crystal	space group	case	method	remark	result	experiment
Mg₂SiO₄ (magnesium orthosilicate)	P3̄m1, #164	-	rigid-ion Morse (force field)	-	wavenumber of the lowest-lying optical phonon at the Brillouin zone centre (negative if imaginary) 110.8 cm⁻¹	-
Sb₂Te₃ (antimony(III) telluride)	C2/c, #15	at 2 gigapascals	PBE+D3(BJ)	doubtful	near-Fermi-level density of states (DOS, window half-width ≈ 0.2 eV) 0.388 states/eV per atom; ΔH relative to R3̄m 84.13 meV per atom	-
KLaCd2O4	P4/mmm	+1% uniaxial strain along [100]	DFT-PBEsol	-	volume 16.1 Å^3/atom	-
LaF₃ (lanthanum fluoride)	P3̄m1, #164	at 12 gigapascals	HSE06@PBE	doubtful	calculated energy band gap 9.22 eV	LaF3 (P-3c1) at ambient pressure: optical gap = 10.1 eV (295 K, synchrotron VUV absorption edge)
Ga₄Al₄As₇Sb	Pm, #6	uniaxially strained by -3% along [001]	DFT-PBEsol	-	maximum distance from As to its first-shell neighbors 2.476 Å; average lateral strain 0.668 %	-
ordered In₀.₇₅Ga₀.₂₅N	Pm, #6	under +2.4% shear between [010] and [100]	CHGNet 0.3.0 (machine-learned potential)	-	elastic strain energy 0.770 meV per atom; shear stress component 0.667 GPa	-
Ca₆Mn₂Sn₇	C2/m, #12	-	DFT-PBE	-	maximum site-projected spin moment 3.510 μ_B	-
CSi₃	P2₁/m, #11	-	DFT-r2SCAN	without LO-TO splitting	ω_max(Γ) 812 cm⁻¹	-